crystal	space group	system	functional	remark	result	measured
MnFeCoNi5	Amm2	-	r2SCAN+rVV10	-	cell volume per atom 10.9 A^3/atom	-
C3H12InN	R3m	at 3 GPa	rVV10	-	cell volume per atom 8.5 A^3/atom	-
monoclinic C5H13Cl3N2Mg	No. 4	-	HSE06+D3	-	cell volume per atom 11.1 A^3/atom	-
SnMgSSe	-	2D sheet, +0.75% biaxial strain in its plane	HSE	-	calculated E_g 2.13 eV	-
HfZrSeO5	Pm	-	HSE06+D3(BJ)	-	calculated minimum direct energy gap 2.025 eV	-
rhombohedral In4Ga3As6Sb	No. 160	-	GGA-PBEsol	-	cell volume per atom 26.7 A^3/atom	-
V5Ru3	P4/mmm	+0.75% biaxial strain in the (001) plane	GGA-PBEsol	-	electronic DOS in a window of about ±0.2 eV centered on the Fermi energy 1.089 states/eV per atom; E(ε) − E(0) 1.928 meV per atom; avg. in-plane stress (+ = tension) 3.208 GPa	-
orthorhombic NaHg2GaS4	No. 40	-	optB88-vdW	doubtful: it includes the strain energy of another functional's geometry	configurational energy (I-42m ordering taken as zero) 28.76 meV per atom	-
monoclinic silicon tetrahydride	No. 15	-	MACE-MPA-0+D3(BJ) (machine-learned potential)	-	cell volume per atom 11.4 A^3/atom	-
monoclinic Ag2HgSiS3Te	No. 8	-	r²SCAN	-	enthalpy of formation -0.34 eV per atom	-
hexagonal WO3	P6/mmm	+1% biaxial strain in the (11-20) plane	HSE	-	effective mass of electrons 0.28 m_e	unstrained WO3 (P21/c): electron mass = 0.9 m_e (298 K, approximate value)
hexagonal K2AgCuTe2	No. 187	-	HSE	-	calculated E_g 1.30 eV	-
Ag	Fm-3m	-	LDA	-	B_0 136 GPa	bulk modulus = 103.6 GPa (single crystal, from (C11+2C12)/3, ultrasonic)
cubic Cu3AsS4	No. 215	+1% uniaxial strain along [001]	MACE-MPA-0 (machine-learned potential)	-	cell volume per atom 18.7 A^3/atom	unstrained Cu3AsS4 (Pmn21): volume = 18.37 Å³/atom (diffraction)
trigonal Sn4Se5Te3	No. 156	on the lattice of W4Se5Te3	vdW-DF2	-	electronic DOS in a window of about ±0.4 eV centered on the Fermi energy 0.564 states/eV per atom	-
cubic Li2ZnTi3O8	No. 198	+1.6% biaxial strain in the (001) plane, other dimensions held	HSE	-	calculated E_g 4.94 eV	-
orthorhombic Ba2ZnAl	No. 44	-	r2SCAN+SOC	doubtful: it includes the strain energy of another functional's geometry	enthalpy of formation -0.17 eV per atom	-
orthorhombic BaCaZnS3	No. 63	-	HSE	-	calculated E_g 3.16 eV	-
Fe5Al2C3	R-3m	-	GGA-PBEsol	-	electronic DOS in a window of about ±0.2 eV centered on the Fermi energy 0.750 states/eV per atom; degree of spin polarisation around E_F -19.56 %; maximum spin magnetic moment on a single atom 1.463 μ_B	-
Fe2WCSn	P4/mmm	-	r2SCAN+SOC	-	total magnetic moment per atom 0.79 μ_B/atom	-
trigonal NbPt4S6Se4	No. 156	+2.4% uniaxial strain along [11-20]	HSE	-	electronic DOS in a window of about ±0.4 eV centered on the Fermi energy 0.136 states/eV per atom	-
CdHg3Mg4S2Se6	Cm	-	GGA-PBEsol	-	calculated minimum direct energy gap 0.281 eV	-
orthorhombic Y2ErZn6Al6	No. 69	-	PET-OMat-S (machine-learned potential)	-	G_VRH 44.21 GPa; Young's modulus (Voigt–Reuss–Hill average) 112.1 GPa; Poisson's ratio from the Hill-averaged bulk and shear moduli 0.268; polycrystalline longitudinal sound velocity 5.087 km s⁻¹; polycrystalline transverse sound velocity 2.864 km s⁻¹; elastic-constant Debye temperature T_D 358.9 K	-
TiMoInC	P63mc	-	r²SCAN	-	calculated E_g 0.00 eV	-